First-principles data

* SmSF (P4/nmm, tetragonal): self-consistent phonons (a learned potential corrected by PBEsol, on DFT's structure as the potential relaxed it when warm) SCPH volume V at room temperature using an interatomic potential corrected to PBEsol 16.97 A^3/atom, degree of anharmonicity at room temperature from SCPH with a PBEsol-corrected machine-learning potential 0.23 [experiment: volume = 17.29 Å³/atom (diffraction)]
* CsZn4P3 (P4/mmm, tetragonal): self-consistent phonons (a learned potential corrected by PBEsol, on DFT's structure as the potential relaxed it when warm) SCPH volume V at room temperature using an interatomic potential corrected to PBEsol 21.05 A^3/atom, SCPH anharmonicity score at room temperature for the structure relaxed by a PBEsol-corrected machine-learned interatomic potential 0.32 [experiment: volume = 21.56 Å³/atom (200 K, diffraction)]